First-principles data

PdRuSi4 (R-3m, #166), (11-20)-oriented surface, film thickness 4.0 Å / DFT-PBE / density of electronic states g(E) within roughly 0.2 eV on either side of the Fermi level 0.319 states/eV per atom
NbP (I41md, #109), (110)-oriented surface, film thickness 10.6 Å / DFT-PBEsol / E_vac − E_F 3.95 eV
CN2Nb3 (P-6m2, #187), neutral niobium-site vacancy (next to 6 N), 24-atom supercell, referenced to the pure elements / PET-OMAD-S (machine-learned potential) / ΔE_f 4.24 eV
vacancy-ordered double perovskite Cs2I6Sn, (111)-oriented surface, film thickness 20.0 Å / DFT-r2SCAN / IP 5.90 eV [measured: Cs2I6Sn (Fm-3m): ionisation energy = 5.94 eV (powder, 300 K, UPS)]